PBEsol predicts that ZrTiSi (I4/mmm, #139) (-1.2% (001) biaxial strain) has a volume of 16.8 Å³ per atom.
r²SCAN gives wolframite indium tantalate (P2/c, #13) a volume of 12.1 Å³ per atom. In the lab, it shows a volume of 11.98 Å³/atom (diffraction).
HISS predicts that GeS2 (I41/amd) has a volume of 20.8 Å³ per atom. When GeS2 (I-42d) is measured, the volume is 22.88 Å³/atom (diffraction).
HISS predicts that TaRu3Si2 (P4/mmm, #123) has a volume of 13.1 Å³ per atom.